DFT results

Calculations on VPtTe4 (C2/m) with LDA yield an electronic density of states near the Fermi level (within about 0.2 eV) of 0.616 states/eV per atom, a spin polarisation near the Fermi level of 26.52 % and a max. atomic spin moment ms of 1.265 μB. With mBJ, we obtain for Ge6TeSe5 (Cm) (+2.4% uniaxial strain along [001]) a theoretical minimum direct energy gap of 0.423 eV. Calculations on Hf₂TiNbN₄ (Pmmm) with revTPSS yield an electronic density of states near the Fermi level (within about 0.2 eV) of 0.381 states/eV per atom. Calculations on yttrium trialuminide (Fm3̄m) with PW91 yield an electronic density of states near the Fermi level (within about 0.2 eV) of 0.596 states/eV per atom. Calculations on hexagonal lanthanum sesquioxide (+3% uniaxial deformation along [112̄0]) with PBE (remark: without LO-TO splitting) yield a highest phonon wavenumber at q = 0 (without LO–TO splitting) of 433 cm-1. In the lab, unstrained La2O3 (P-3m1) shows a highest zone-centre phonon of 408 cm⁻¹ (single crystal, Raman spectroscopy). With PBEsol, we obtain for Ge₅SSe₂Te₂ (P1) a ρ of 5.742 g/cm³, an avg. NN distance rNN of 2.626 Å, a unit-cell parameter a of 5.739 Å, a lattice parameter b of 5.746 Å and a c-axis length of 14.42 Å. With PBE, we obtain for BaSrHf₂O₆ (Cmmm) an electron effective mass m* of 0.48 m0. Calculations on HfSnSe₄ (Pmn2₁) (pressure: 20 GPa) with revTPSS yield an electronic density of states near the Fermi level (within about 0.4 eV) of 0.174 states/eV per atom. Calculations on copper monoxide (P4₂/mmc) (biaxial ε∥ = +3%, (100) plane) with PBE yield an electronic density of states near the Fermi level (within about 0.2 eV) of 0.552 states/eV per atom and an average band velocity magnitude at EF of 3.011 10⁵ m/s. Calculations on Sr₂TiSnO₆ (Pmm2) with PBEsol (remark: doubtful: it includes the strain energy of another functional's geometry) yield a formation energy per atom of -2.69 eV atom⁻¹. Calculations on PdFeZn₂ (P4/mmm) (in the unit cell of PdPtZn₂) with PBE yield an electronic density of states near the Fermi level (within about 0.2 eV) of 0.729 states/eV per atom, an average band velocity magnitude at EF of 3.496 10⁵ m/s, a spin polarisation near the Fermi level of -43.13 % and a max. atomic spin moment ms of 2.536 μB. With PET-OMat-S (machine-learned potential), we obtain for Ta₃VO₁₀ (Pm) (+3.6% biaxial strain in (001), no Poisson relaxation) a strain-induced change in total energy of 34.57 meV atom⁻¹ and a ⟨σ∥⟩ (tension positive) of 9.512 GPa. Calculations on AgSn2 (P6/mmm) (at 4 GPa) with PBE yield an electronic density of states near the Fermi level (within about 0.2 eV) of 0.400 states/eV per atom. With PBE+D3(BJ), we obtain for aurous sulfate (Fddd) (remark: doubtful) a formation energy per atom of -0.61 eV atom⁻¹. Calculations on CsRbTeI₆ (F4̄3m) (+3% uniaxial deformation along [001]) with PBEsol yield a V/N of 43.5 Å³ per atom. With PBE, we obtain for Mn₃CuZn₄ (Im3̄m) (biaxial ε∥ = -1%, (111) plane) a V/N of 13.3 Å³ per atom.